Within DFT (LDA), wurtzite cadmium sulphide (biaxially strained by +2% in the (10-10) plane, cell otherwise fixed) is found to have an E$_{strained}$ − E$_{unstrained}$ of 7.928 meV atom⁻¹ and an average of the two in-plane principal stresses (tension taken as positive) of 2.792 GPa.
Within DFT-PBEsol, Pd (palladium) (Fm-3m) is found to have a cell volume per atom of 14.5 Å³ per atom. When it is measured, the volume is 14.71 Å³/atom (diffraction).
Ti$_2$NbVO$_8$ (Cmm2) (external pressure of 12 GPa) was studied in RPBE, where its net magnetic moment μ equals 0.16 μB/atom.
Within DFT-PBE, W$_4$Hf$_3$Si$_5$ (Cm) (ε$_{biax}$ = +1.5% in the (001) plane) is found to have a density of states within about 0.4 eV of the Fermi energy of 0.515 states/eV per atom, an E$_{strained}$ − E$_{unstrained}$ of 6.117 meV atom⁻¹ and an average of the two in-plane principal stresses (tension taken as positive) of 3.756 GPa.
Y$_4$AgHg$_2$In (R-3m) was studied in r2SCAN+SOC (remark: doubtful: it includes the strain energy of another functional's geometry), where its formation energy equals -0.59 eV/atom.
Mg$_2$ZnO$_3$ (P-3m1) was studied in DFT-PBE, where its minimum optical phonon frequency ω$_{min}$ at the Γ point (imaginary modes negative) equals 132.8 cm⁻¹.
Pt$_3$Cu (Pmmm) (+2.4% strain along the [001] axis, no transverse cell relaxation) was studied in DFT-PBE (remark: doubtful), where its σ (uniaxial, tension positive) equals 6.865 GPa.
Within PET-OMAD-S (machine-learned potential), Be$_3$La$_2$P$_4$ (P-6m2) is found to have a formation energy of -0.63 eV/atom.
Al$_8$Se$_5$S$_3$ (Cm) was studied in DFT (LDA) (remark: doubtful: it includes the strain energy of another functional's geometry), where its formation energy equals -0.78 eV/atom.
Au$_2$In$_6$Sn (P-3m1) (P-3m1 site ordering, fraction of unlike pairs = 33%) was studied in DFT (r2SCAN), where its a equals 4.715 Å, its lattice parameter c equals 12.11 Å, its volumetric mass density equals 8.559 g/cm3 and its mean nearest-neighbour distance equals 2.867 Å.
NiSnSe (P2$_1$3) (ε$_{biax}$ = -1% in the (111) plane) was studied in DFT-PBE, where its a equals 6.088 Å, its volumetric mass density equals 7.550 g/cm3, its mean nearest-neighbour distance equals 2.483 Å, its smallest first-neighbour distance of nickel equals 2.420 Å, its longest center-to-vertex distance in the Ni coordination polyhedron equals 2.613 Å and its ε$_{zz}$ (z normal to the (111) plane) equals 0.894 %.
Within r2SCAN+D3(BJ)-ATM, WMoSe$_4$ (P-6m2) is found to have a computed band gap of 1.07 eV. As measured, Mo0.5W0.5Se2 (monolayer, P63/mmc) has an optical gap of 1.63 eV (monolayer, 12 K, photoluminescence).
NiP$_2$ (nickel diphosphide) (Pnnm) was studied in DFT-PBE, where its volumetric mass density equals 4.791 g/cm3, its mean nearest-neighbour distance equals 2.219 Å, its a equals 4.382 Å, its lattice parameter b equals 5.483 Å, its lattice parameter c equals 3.480 Å and its mean P-site bond distance (CN = 4) equals 2.254 Å. Experimentally, NiP2 (phase not stated) has a density of 4.7 g/cm³ (synthesised at 65 kbar).
LaScO$_3$ (lanthanum scandate) (C2/m) (external pressure of 3 GPa) was studied in DFT-PBE, where its cell volume per atom equals 14.0 Å³ per atom. Measurements on LaScO3 (Pnma) at ambient pressure find a volume of 13.31 Å³/atom (diffraction).
NaLaZr$_2$O$_6$ (P4/mmm) was studied in DFT-PBE, where its C33 equals 315.6 GPa, its C44 equals 56.44 GPa, its Poisson's ratio ν$_H$ in the Hill approximation equals 0.293, its longitudinal sound velocity v$_l$ (polycrystalline) equals 7.059 km s⁻¹, its v$_t$ (polycrystal) equals 3.818 km s⁻¹ and its θ$_D$ from elastic constants equals 524.4 K.
InGaNAs (P3m1) was studied in PBE+D3(BJ), where its cell volume per atom equals 19.3 Å³ per atom.
Within revPBE+D3(BJ), delafossite AuAlO$_2$ (R-3m) is found to have a cell volume per atom of 10.9 Å³ per atom.
Sr$_4$ZrTi$_3$O$_{12}$ (Pmmm) (ε$_{biax}$ = +1% in the (010) plane) was studied in r2SCAN0, where its computed band gap equals 4.50 eV.
Within DFT-PBEsol, LaPb2TaO6 (C2/m) (-3% biaxial strain in the (001) plane) is found to have an a of 9.735 Å, a lattice parameter b of 5.715 Å, a lattice parameter c of 6.309 Å, a volumetric mass density of 9.227 g/cm3, a mean nearest-neighbour distance of 2.108 Å and a smallest first-neighbour distance of oxygen of 1.968 Å.
HgIn2Te4 (I-4) was studied in DFT (LDA), where its a equals 6.137 Å, its lattice parameter c equals 12.22 Å, its volumetric mass density equals 6.785 g/cm3 and its mean nearest-neighbour distance equals 2.776 Å. Experimentally, it has a = 6.17, c = 12.3 Å (defect chalcopyrite, 298 K) and a density of 6.3 g/cm³ (defect chalcopyrite (uncertain)).
ScNiBi (F-43m) (at the lattice parameters of ScNiSb) was studied in PBEsol+U, where its net magnetic moment μ equals 0.00 μB/atom.
Within DFT (r2SCAN), Cs$_6$OCl$_4$ (R-3c) is found to have a cell volume per atom of 39.1 Å³ per atom. Experiment gives it a volume of 38.18 Å³/atom (diffraction).
rock salt lanthanum nitride (Fm-3m) (-1.2% [001] uniaxial strain) was studied in MACE-MPA-0 (machine-learned potential), where its cell volume per atom equals 18.5 Å³ per atom. Experiment gives unstrained LaN (Fm-3m) a volume of 18.30 Å³/atom (diffraction).
ScPt3 (Pm-3m) (on the lattice of ScGa3) was studied in DFT-PBE, where its bulk elastic modulus equals 123 GPa.
Within PBE+D3(BJ), Hf$_5$S$_6$Se$_4$ (P-3m1) (P-3m1 site ordering, fraction of unlike pairs = 10%) is found to have a ΔE relative to the P3m1 configuration of 1.765 meV atom⁻¹.
A sheet of FeBr$_2$ (iron(II) bromide) was studied in MACE-MPA-0 (machine-learned potential) (remark: without LO-TO splitting), where its highest Γ-point phonon frequency equals 199 cm⁻¹.
Si$_5$CGe$_4$ (Imm2) was studied in DFT-PBEsol (remark: without LO-TO splitting), where its highest Γ-point phonon frequency equals 724 cm⁻¹.
Within rSCAN, Ge$_3$Si (P3m1) (ε$_{biax}$ = +0.75% in the (0001) plane) is found to have a cell volume per atom of 22.4 Å³ per atom.
Si$_2$CSn (Pmm2) (external pressure of 5 GPa) was studied in optB88-vdW, where its cell volume per atom equals 17.0 Å³ per atom.
Mg3Sb2As2P2 (Cmm2) (-0.5% uniaxial strain along [010]) was studied in revTPSS, where its density of states within about 0.2 eV of the Fermi energy equals 0.251 states/eV per atom.
Ga$_4$TeSe$_3$ (P3m1) (ε$_{biax}$ = +1.6% in the (0001) plane) was studied in revPBE+D3(BJ), where its computed lowest direct bandgap equals 0.177 eV.
GaAl$_2$PAs$_2$ (I-4m2) (external pressure of 2 GPa) was studied in TPSS, where its cell volume per atom equals 21.8 Å³ per atom.